DFT results

When MnNiBi2 (P-3m1) is calculated with DFT-r2SCAN, the magnetization M is 1.11 μB per atom. We ran LAK on ordered SrHf0.5Zr0.5O3 (No. 25) and found that its average electron effective mass is 0.55 m0. When ordered Hf0.5Ti0.5Si (No. 65) is calculated with MACE-MPA-0 (machine-learned potential), the volume per atom is 16.2 Å^3/atom. We ran rigid-ion Morse (force field) on GeSi2O6 (No. 21) ((100) in-plane biaxial strain of +1%) and found that its volume per atom is 15.0 Å^3/atom. When V3Fe3Co2 (P-4m2) (-0.5% biaxial strain in the (001) plane) is calculated with DFT-r2SCAN (remark: doubtful), the calculated energy band gap is 0.00 eV. As measured, Ga2O3 (C2/m) has a volume of 10.44 Å³/atom (273 K, diffraction). We ran PET-OMat-S+D3(BJ) (machine-learned potential) on gallia (No. 60) and found that its volume per atom is 9.7 Å^3/atom. When Ti3SSe5 (No. 156) is calculated with r2SCAN+rVV10, the mean density of states in a window of roughly ±0.2 eV centred on EF is 0.236 states/eV per atom. We ran SevenNet-l3i5 (machine-learned potential) on Na3CaYSe4 (No. 215) and found that its lowest zone-center optical phonon frequency (negative if imaginary) is 38.96 1/cm. When L10 CoPt (P4/mmm) is calculated with PET-OMat-S (machine-learned potential), the elastic stiffness coefficient c44 is 117.9 GPa, the polycrystalline Poisson's ratio ν (Hill average) is 0.232, the polycrystalline longitudinal sound velocity is 4.260 km/s, the polycrystalline transverse sound velocity is 2.516 km/s and the Debye temperature ΘD from the average sound velocity is 349.0 K. We ran LAK on W3NbGeSi7 (No. 8) and found that its mean density of states in a window of roughly ±0.4 eV centred on EF is 0.202 states/eV per atom. When MoReSe4 (P-6m2) is calculated with rev-vdW-DF2, the volume per atom is 20.2 Å^3/atom. When ordered CdSn0.5Ge0.5O3 (No. 146) is calculated with DFT-PBE (remark: doubtful), the harmonic average of the effective mass of holes over crystal directions is 2.595 m0. As measured, CuBr (zincblende, F-43m) has a density of 5.17 g/cm³. When copper monobromide-IV (No. 129) is calculated with PBE+D3(BJ), the ρ_calc is 5.628 g/cm³, the mean nearest-neighbor separation is 2.516 Å, the length of lattice vector a is 3.817 Å and the minimum pair distance r_min around Cu sites is 2.516 Å. When ordered NbSnS3Te0.5Se0.5 (No. 156) is calculated with rVV10, the calculated energy band gap is 0.00 eV. When Ba2YV3O8 (No. 65) is calculated with DFT-r2SCAN, the maximum atom-resolved spin moment is 1.850 Bohr magnetons. Measurements on BeF2 (amorphous) find a refractive index of 1.3 (at 1-1.5 um wavelength). When beryllium difluoride (No. 225) is calculated with DFT-PBEsol, the lowest zone-center optical phonon frequency (negative if imaginary) is -315.1 1/cm, the orientationally averaged electronic relative permittivity εr,∞ is 2.555, the orientationally averaged refractive index in the long-wavelength limit is 1.599 and the Δn (ne − no) is 0.000.